Computed values

With LAK, we obtain for AlCuCo (F-43m, cubic) a volume of 14.3 Å³/atom.
With PBE+D3(BJ), we obtain for W2Se3Te (P-6m2) (P3m1 order with 15% unlike pairs) a ρ of 9.695 g/cm³, an average nearest-neighbor distance of 2.571 Å, a length of lattice vector a of 3.333 Å and a unit-cell edge length c of 26.07 Å.
Calculations on monoclinic WO3 (P21/c, monoclinic) (+2.4% biaxial strain in the (100) plane) with DFT-PBEsol (remark: doubtful: the result may have an error that comes from the set-up or the analysis) yield a longest center-to-vertex distance in the O coordination polyhedron of 2.053 Å.
Calculations on a 2D sheet of ReVSe2S2 (+0.5% uniaxial strain in its plane, at right angles to a shortest lattice vector) with DFT-PBEsol (remark: doubtful) yield an electron affinity χ of 4.39 eV.
With DFT-PBE, we obtain for Pd3Cu3Sn2 (R3m) a density of states N(E) averaged over approximately E_F ± 0.2 eV of 0.340 states/eV per atom.
Calculations on a sheet of FeGaO2Br2 (on the lattice of FeGaO2Cl2) with DFT-HSE06 yield a calculated VBM–CBM gap of 2.57 eV.
With DFT-PBE, we obtain for rock-salt SnTe (Fm-3m, cubic) (+3% biaxial strain in the (001) plane, other dimensions held) an E(ε) − E(0) of 20.16 meV/atom and an average of the two in-plane principal stresses (tension taken as positive) of 2.989 GPa.
With DFT (LDA), we obtain for ordered Sn0.2Si0.8C (P3m1, trigonal) a calculated VBM–CBM gap of 0.60 eV.
Calculations on Sn2HgAu9 (C2, monoclinic) (+3% biaxial strain in the (001) plane) with r2SCAN+rVV10 yield a density of states N(E) averaged over approximately E_F ± 0.4 eV of 0.285 states/eV per atom.
With DFT-r2SCAN, we obtain for Sn2SO5 (C2/m, monoclinic) a harmonic average of the effective mass of holes over crystal directions of 1.282 m_0.
In experiments on GaAgS2 (I-42d), the volume is 21.30 Å³/atom (diffraction). Calculations on GaAgS2 (R3m, rhombohedral) with SevenNet-0+D3(BJ) (machine-learned potential) yield a volume of 18.7 Å³/atom.
Calculations on B2 MgY (Pm-3m) with PET-MAD-S 1.6 (machine-learned potential) (remark: without LO-TO splitting) yield a highest phonon wavenumber at q = 0 (without LO–TO splitting) of 228 cm⁻¹.
Calculations on ZnCa2O3 (Immm, orthorhombic) (+3.6% biaxial strain in the (001) plane, other dimensions held) with DFT-PBEsol yield an E(ε) − E(0) of 28.30 meV/atom and an average of the two in-plane principal stresses (tension taken as positive) of 9.399 GPa.
With PET-OMAD-S (machine-learned potential), we obtain for Al4Ga3InN8 (Cm, monoclinic) (+0.5% uniaxial strain along [001]) a volume of 11.4 Å³/atom.
With MS2, we obtain for SnCdTl2Te4 (I-42m, tetragonal) (+0.75% uniaxial strain along [110]) (remark: doubtful) a conduction-band effective mass of 0.19 m_0.
With PBE+U, we obtain for HgMnCs2F6 (I4/mmm, tetragonal) a length of lattice vector a of 6.404 Å and a unit-cell edge length c of 9.039 Å.